formula; symmetry; case; method; min. Eg^dir (G0W0, r2SCAN start) [eV]; energy difference between the lowest direct and fundamental quasiparticle gaps (G₀W₀, r²SCAN starting point) [eV]; experiment
orthorhombic In₄Te₃; Pnnm, orthorhombic; start: r²SCAN; G₀W₀@r2SCAN; 0.57; 0.00; band gap 0.46 eV